When AgS4Cl (space group I41/amd) is calculated with PET-OMat-S (machine-learned potential), the lowest optical phonon at the zone centre (negative if imaginary) is -162.8 cm⁻¹.

In experiments on RbF (Fm-3m), the shear modulus is 13 GPa (rocksalt), the Young's modulus is 33.35 GPa (NaCl structure, polycrystal, 298 K, Voigt-Reuss-Hill average of single-crystal constants, from single-crystal elastic constants), the C11 is 55.2 GPa (NaCl type, single crystal, 298 K), the C12 is 14 GPa (295 K), the C44 is 9.3 GPa (295 K) and the Poisson's ratio is 0.276 (298.15 K). When RbF (rubidium fluoride) (space group Fm-3m) is calculated with DFT (LDA), the shear modulus (Hill average) is 16.57 GPa, the Young's modulus (Hill average) is 43.47 GPa, the elastic constant C11 is 82.86 GPa, the elastic constant C12 is 16.26 GPa, the elastic constant C44 is 9.97 GPa and the Poisson's ratio (Hill average) is 0.312.

We ran DFT (PBEsol) on HfO2 (hafnium oxide) (space group Pca21) (+1.5% (001) biaxial strain) and found that its longest distance from Hf to its first shell of neighbours is 2.260 Å and its strain normal to the (001) plane is -0.918 %.

We ran MACE-MPA-0+D3(BJ) (machine-learned potential) on In6P3As2Sb (space group P1) and found that its volume is 28.0 Å³ per atom.

When ordered W0.75Mo0.25Se0.5Te1.5 (space group Pm) is calculated with PET-MAD-S 1.6 (machine-learned potential) (remark: doubtful: it includes the strain energy of another functional's geometry), the formation energy is -0.25 eV per atom.

When a freestanding sheet of MoO2Br2 (molybdenum dibromide dioxide) (in-plane strain: +0.5%, biaxial) is calculated with DFT (PBEsol), the electron affinity is 5.54 eV.

We ran DFT (PBE) on InCuO (space group Cmme) and found that its lattice constant a is 6.008 Å, its lattice constant b is 8.357 Å, its density is 5.803 g/cm³ and its mean distance to the nearest neighbour is 2.019 Å.

We ran DFT (PBEsol) on CdPbSeTe (space group P3m1) (lattice fixed to that of CdHgSeTe) and found that its density of states within about 0.2 eV of the Fermi level is 0.065 states/eV per atom.